First-principles data

- bismuth(III) arsenate (BiAsO₄) (P3₁21): DFT-PBE density 5.51 g/cm³, energy above competing phases -121 meV/atom, cohesive energy 4.29 eV/atom [expt.: BiAsO4 (monoclinic, P21/c): density = 7.14 g/cm³ (298 K)]
- thorium iridium beryllium silicide (ThIr₂BeSi) (P4/nmm): DFT (r2SCAN) formation energy -0.9 eV per atom
- manganese monoxide (MnO) (P6₃/mmc), transition: Néel: r2SCAN+U fit to orders, Monte Carlo Néel temperature by the fit to orders 153 K [expt.: MnO (rock salt, Fm-3m): Néel temperature = 118 K]
- TaNi3 (Pmmn): DFT-PBE formation energy -0.4 eV per atom
- KOH·4H₂O (P1), nonmagnetic calculation: r2SCAN+rVV10 volume 8 Å³ per atom [expt.: KH9O5 (P21/c): volume = 9.34 Å³/atom (diffraction)]
- Gd2S3 (Pnma): r2SCAN+rVV10 formation energy -2.4 eV per atom
- V₂SbTe (Pmm2), double counting: fixed, kelvin: 600: PBEsol+DMFT at 600 K with a fixed double counting magnetic ions' share of the states at the poorer edge of the gap by DMFT, taken as 0 if there is no gap or a wide band sets it 0.0 %
- WFe2 (Fd-3m): DFT-PBE volume 12 Å³ per atom
- Ba₃In₂S₅Cl₂ (Amm2): DFT (r2SCAN) formation energy -1.9 eV per atom
- mercury niobium oxide (HgNb₂O₆) (Pbcn): DFT (r2SCAN) formation energy -2.3 eV per atom
- rubidium tetrachlorocuprate(II) (Rb₂CuCl₄) (I4/mmm): r2SCAN+rVV10 density 3.32 g/cm³, energy above competing phases 12 meV/atom, cohesive energy 3.26 eV/atom, states at Fermi level 0.13 per eV per atom
- barium lead copper oxide (BaPbCu₂O₄) (I4mm): hybrid DFT (HSE06) band gap by HSE06 1.52 eV
- Pb₂GaBr₆Cl (P1): DD-RSH-CAM with spin-orbit coupling theoretical excess of the least direct gap over the band gap by DD-RSH-CAM 0.18 eV
- potassium manganese chromium telluride (K₂MnCr₂Te₅) (P3m1): r2SCAN+rVV10 formation energy -0.7 eV per atom
- Bi3O3SF (I4mm): r2SCAN+rVV10 net magnetic moment 0.0 μB per atom
- Na2CuAuBr6 (P1): DFT (r2SCAN) net magnetic moment 0.0 μB per atom
- Heusler Co2MnSb (Fm-3m): DFT (r2SCAN) volume 13 Å³ per atom
- rubidium potassium oxide (RbK₅O₃) (P4/nmm): DFT-PBEsol density 2.83 g/cm³
- LiTbAl₆ intermetallic (Fm3̄m): DFT (r2SCAN) volume 18 Å³ per atom
- iridium(IV) sulfide (IrS₂) (Pnnm): DFT (r2SCAN) (remark: the magnetic order is undecided) net magnetic moment 0.0 μB per atom
- antimony tritelluride (Sb₂Te₃) (I4̄3d): hybrid DFT (HSE06) theoretical least direct gap 1.57 eV
- Ca2YCuS4 (C2/m): hybrid DFT (HSE06) theoretical band gap 1.9 eV
- potassium zirconium chloride (K₃Zr₂Cl₉) (P6₃/m): HSEsol theoretical least direct gap 1.78 eV, density 2.56 g/cm³, energy above competing phases 28 meV/atom
- TbMgIn intermetallic (P6̄2m): DFT-PBE formation energy -0.4 eV per atom